- Sc3TeS (P2_1/m, No. 11): DFT-r2SCAN incompressibility 79 GPa
- pyrochlore Mn2In2O7: r2SCAN+U incompressibility 219 GPa [experiment: bulk modulus 240 GPa (powder, high-pressure X-ray diffraction)]
- thulium vanadium germanide (Tm2V3Ge4) (P2_1/c, No. 14): DFT-r2SCAN incompressibility 105 GPa
- Sr5In2Bi6 (Pbam): r2SCAN+rVV10 incompressibility 34 GPa
- Ra3Ta4O12 (Im-3m): DFT-r2SCAN incompressibility 199 GPa
- intermetallic Mg4Cu (I4/m, No. 87): DFT-r2SCAN incompressibility 48 GPa
- magnesium hafnate (R3c, No. 161): r2SCAN+rVV10 incompressibility 174 GPa
- Ca2AgSi3 (Fmmm): DFT-r2SCAN incompressibility 68 GPa
- zirconium copper sulfide (Zr3CuS) (Cmcm, No. 63): DFT-r2SCAN incompressibility 128 GPa
- intermetallic YHf3Ir2 (Fd-3m, No. 227): DFT-r2SCAN incompressibility 121 GPa
- Ag4ZnGa (Pnma): DFT-r2SCAN incompressibility 102 GPa
- intermetallic Gd6Zn23 (Fm-3m, No. 225): r2SCAN+rVV10 incompressibility 85 GPa
- scandium indium sulfide (Sc2InS) (R-3m, No. 166): r2SCAN+rVV10 incompressibility 84 GPa
- Zr3GeN2 (P63/mmc): DFT-r2SCAN incompressibility 193 GPa
- Ti4GeSi7 (P-1, No. 2): DFT-r2SCAN incompressibility 132 GPa
- lanthanum aluminum oxide (La4Al2O) (I4/mmm, No. 139): r2SCAN+rVV10 incompressibility 55 GPa
- Na2Ni(C3H2O3N3)4·6H2O (P-1): r2SCAN+rVV10 incompressibility 17 GPa
- lanthanum cobalt ruthenium germanide (LaCoRuGe2) (I-4m2, No. 119): DFT-r2SCAN incompressibility 120 GPa
- Cs2SCl6 (Fm-3m): r2SCAN+rVV10 incompressibility 16 GPa
- yttrium titanium oxide (Y2Ti3O9) (Pnma, No. 62): DFT-r2SCAN incompressibility 171 GPa
- titanium zinc oxide (Ti3ZnO) (Cmcm, No. 63): DFT-r2SCAN incompressibility 159 GPa
- zirconium bismuth arsenide (Zr16BiAs15) (Im-3m, No. 229): DFT-r2SCAN incompressibility 122 GPa
- K3Ag4Te4 (I-43m): r2SCAN+rVV10 incompressibility 35 GPa
- LaC2IO6 (C2/c): r2SCAN+rVV10 incompressibility 47 GPa